Simulation summary

We ran PBEsol+D3 on InAl2P3 (Imm2) and found that its calculated band gap is 1.4 eV.
We ran r2SCAN on ordered Mg0.75Zn0.25O (P4/mmm) (-1.5% uniaxial strain along [100]) and found that its calculated band gap is 3.3 eV.
When thortveitite-type In2Si2O7 is calculated with HSE06, the calculated band gap is 4.7 eV.
When zincblende MgSe (+1.2% biaxial strain in the (111) plane) is calculated with LDA, the calculated band gap is 2.3 eV. Experimentally, unstrained MgSe (zincblende, F-43m) has a band gap of 4.0 eV.
When CsYIn2Br6 (R3) (on the lattice of CsLaIn2Br6) is calculated with HSE06 (remark: doubtful: two programs disagree under PBEsol), the calculated band gap is 4.1 eV.
When HgPb2Sn2Te5 (Imm2) is calculated with r2SCAN, the calculated band gap is 0.0 eV.
We ran HSE06 on Al5P4As (Imm2) (at 4 GPa) and found that its calculated band gap is 2.0 eV.
When TaNb2Au6 (R-3m) is calculated with LDA, the calculated band gap is 0.0 eV.
When PbSb2O6 (C2/m) (on the lattice of PbV2O6) is calculated with HSE06, the calculated band gap is 2.2 eV. In experiments on unstrained PbSb2O6 (P-31m), the band gap is 3.54 eV (powder, UV-vis diffuse reflectance).
We ran LDA on Pt2B (I4/mcm) (on the lattice of Co2B) and found that its calculated band gap is 0.0 eV.
We ran GW (G0W0 from HSE06) on OsRuAs4 (P2/m) and found that its calculated band gap is 1.1 eV.
When SrPdZn2In (Imm2) is calculated with HSEsol, the calculated band gap is 0.0 eV.
We ran GW (G0W0 from r2SCAN) on Ag2GeTe2Se (Cmc21) (on the lattice of Ag2GeTe2S) and found that its calculated band gap is 0.8 eV.
We ran HSE12s+SOC on La3FeBi (R3m) (+2% biaxial strain in the (0001) plane) and found that its calculated band gap is 0.0 eV.
We ran LDA on ordered CsSnP0.5Sb0.5 (P3m1) and found that its calculated band gap is 0.4 eV.
We ran HISS on GeO2 (Pa-3) and found that its calculated band gap is 4.7 eV. As measured, GeO2 (rutile, P42/mnm) has a band gap of 4.68 eV.